Zr3CN2 (I4/mmm, tetragonal) / PET-OMat-S (machine-learned potential) / bulk modulus B0 232 GPa
pyrite-type gold diantimonide, 2 GPa / DFT (PBEsol) / bulk modulus B0 98 GPa
Ti2HfC3 (I4/mmm, tetragonal) / DFT (PBEsol) / bulk modulus B0 257 GPa
chalcopyrite copper gallium telluride / DFT (PBEsol) / bulk modulus B0 56 GPa; vs observed: bulk modulus = 44 GPa (chalcopyrite)
HfSiO (P4/nmm, tetragonal) / DFT (PBEsol) / bulk modulus B0 191 GPa
ScGa2AlN4 (P-42m, tetragonal) / PET-OMat-S (machine-learned potential) / bulk modulus B0 160 GPa
TaVN2 (P-6m2) / DFT (PBEsol) / bulk modulus B0 347 GPa
half-Heusler NbFeBi (F-43m, cubic) / DFT (PBEsol) / bulk modulus B0 164 GPa
Y2ScInN4 (R-3m, rhombohedral) / PET-MAD-S 1.6 (machine-learned potential) / bulk modulus B0 167 GPa
Nb2Hf2C3 (I4/mmm) / SevenNet-0 (machine-learned potential) / bulk modulus B0 228 GPa
antifluorite Mg2Ge (Fm-3m) / DFT (PBEsol) / bulk modulus B0 53 GPa; vs observed: bulk modulus = 54.6 GPa (single crystal, from measured single-crystal elastic constants)
GaN (gallium nitride) / DFT (PBEsol) / bulk modulus B0 190 GPa; vs observed: bulk modulus = 180 GPa